Simulation summary

ordered W0.5Mo0.5SSe [Cm, monoclinic], two-dimensional (2D) nanosheet, 3-layer by PBE+D3(BJ) → computed minimum direct band gap 1.314 eV [lab value: W0.5Mo0.5SSe (alloy, P63/mmc): optical gap = 1.74 eV (nanostructure, UV-Vis absorbance)]
Ga5AlN6 [P31m] by PBE+D3(BJ) → computed minimum direct band gap 2.079 eV